formula  symmetry  case  method  remark  result  lab value
intermetallic FeV  No. 221  -2% biaxial strain in the (001) plane  DFT-PBEsol  doubtful  ΔE vs. the undeformed cell 5.905 meV per atom  -
Cs2HgClBr3  Immm  +1% biaxial strain in the (100) plane, other dimensions held  DD-r2SCANH  -  theoretical E_gap 3.4 eV  -
tetragonal yttrium dicarbide  No. 139  +2% biaxial strain in the (001) plane, other dimensions held  rev-vdW-DF2  -  density of states within about 0.2 eV of the Fermi energy 0.263 states/eV per atom; ⟨v_F⟩ 9.184 10⁵ m/s; ΔE vs. the undeformed cell 8.631 meV per atom; average of the two in-plane principal stresses (tension taken as positive) 4.773 GPa  -
CsRb2NbSe3Te  Cm  +1% uniaxial strain along [010]  HISS  -  theoretical E_gap 2.9 eV  -
intermetallic BaSr  No. 194  -  DFT-r2SCAN  -  cell volume per atom 61 Å³ per atom  -
intermetallic Ag5Sn  No. 155  -  HSE12s  doubtful: the k-mesh, or the interpolation on it, may be too coarse  density of states within about 0.2 eV of the Fermi energy 0.254 states/eV per atom  -
niobium vanadium silicide (NbV2Si)  No. 40  -  DFT-PBEsol  without LO-TO splitting  ω_max(Γ) 336 cm-1  -
Sr2GeSe3  No. 164  -  PET-OMat-S (machine-learned potential)  without LO-TO splitting  ω_max(Γ) 178 cm-1  -
ruthenium diselenide  No. 136  -  DFT (LDA)  -  cell volume per atom 19 Å³ per atom  RuSe2 (Pa-3): volume = 17.42 Å³/atom (diffraction)
Ba2ZnSeO6  Fm-3m  -  GAM  -  theoretical E_gap 0.0 eV  -
intermetallic AlLaCu  No. 129  -  DFT-r2SCAN  -  enthalpy of formation -0.4 eV atom⁻¹  -
SrBiS2Cl  No. 12  -  GW (G0W0@r2SCAN)  -  theoretical direct gap E_g,dir 3.240 eV  -
tungsten tantalum vanadium carbide (WTa2VC3)  No. 160  -  DFT-PBEsol  -  enthalpy of formation -0.5 eV atom⁻¹  -
intermetallic AgPdSn  No. 166  -  PET-OMAD-S (machine-learned potential)  -  single-crystal elastic constant C44 12.47 GPa; Hill-averaged Poisson ratio 0.397; isotropic aggregate V_P 3.380 km s⁻¹; transverse sound velocity v_t of the polycrystalline aggregate 1.399 km s⁻¹; Debye characteristic temperature from elastic data 174.3 K  -
intermetallic AlScZr2  No. 99  -  DFT (LDA)  -  enthalpy of formation -0.2 eV atom⁻¹  -
GeSnSe2  No. 123  -  DFT-HSE06  -  enthalpy of formation -0.2 eV atom⁻¹  -
intermetallic Ti2Al5Ag  No. 38  -  EAM (force field)  -  bulk modulus K 76 GPa  -
Cd3HgSe2Te2  No. 156  -  DFT-PBEsol  -  single-crystal elastic constant C44 11.96 GPa; Hill-averaged Poisson ratio 0.363; isotropic aggregate V_P 3.178 km s⁻¹; transverse sound velocity v_t of the polycrystalline aggregate 1.474 km s⁻¹; Debye characteristic temperature from elastic data 157.0 K  -
InMnP  P4/nmm  on the lattice of MgMnP  SOGGA  -  theoretical E_gap 0.0 eV  -
magnesium cyanamide  No. 166  -2.4% uniaxial strain along [11-20], other dimensions held  DFT-HSE06  -  theoretical E_gap 5.0 eV  -
copper tantalum niobium oxide (Cu2TaNbO6)  No. 12  -  MACE-MPA-0 (machine-learned potential)  -  cell volume per atom 15 Å³ per atom  -
thallium yttrium telluride (TlYTe2)  No. 160  -  PET-OMat-S (machine-learned potential)  -  cell volume per atom 36 Å³ per atom  -
intermetallic Hf2RhZn  No. 225  -  PET-OMAD-S (machine-learned potential)  -  cell volume per atom 17 Å³ per atom  -
yttrium copper selenide (YCuSe2)  No. 156  -  DFT-HSE06  without LO-TO splitting  ω_max(Γ) 220 cm-1  -
La6As2PSb3  No. 12  -  PET-MAD-S 1.6 (machine-learned potential)  -  arithmetic mean of the Voigt and Reuss shear moduli 36.81 GPa; E_Hill 89.88 GPa; maximum phonon frequency at Γ (simulation cell) 195.7 cm-1; formation energy referenced to the R-3m phases of La2AsSb and La2PSb 0.414 meV per atom; Hill-averaged Poisson ratio 0.221; isotropic aggregate V_P 4.132 km s⁻¹  -
rubidium potassium rhenium oxide (RbK2ReO4)  No. 82  -  r2SCAN+rVV10  doubtful  m_e* 3.14 m₀  -
CaAuAl  P4/nmm  -  DFT-PBEsol  -  density of states within about 0.2 eV of the Fermi energy 0.513 states/eV per atom; direction-averaged ω_p 5.388 eV; intraband plasma frequency ω_p (E ∥ ab) 6.305 eV; c-axis unscreened plasma energy 2.752 eV; bulk resistivity × MFP, directional mean 12.13 10⁻¹⁶ Ω m²; ab-plane ρ × λ 9.058 10⁻¹⁶ Ω m²  -
CaMnBr6  C2  -  DD-r2SCANH  -  maximum local spin moment 3.626 Bohr magnetons  -
intermetallic Mo2RuNi  No. 25  -  optB86b-vdW  -  enthalpy of formation 0.0 eV atom⁻¹  -
magnesium silver boride (MgAg3B)  No. 194  -  PET-OMAD-S (machine-learned potential)  -  cell volume per atom 15 Å³ per atom  -
scandium indium nitride (ScInN2)  No. 141  -  PET-MAD-S 1.6+D3(BJ) (machine-learned potential)  -  arithmetic mean of the Voigt and Reuss shear moduli 123.7 GPa; E_Hill 307.8 GPa; single-crystal elastic constant C11 342.0 GPa; single-crystal elastic constant C12 124.4 GPa; single-crystal elastic constant C13 136.6 GPa; single-crystal elastic constant C33 324.1 GPa  -
potassium lanthanum tin oxide (KLaSn2O6)  No. 12  -  DFT-r2SCAN  -  enthalpy of formation -2.2 eV atom⁻¹  -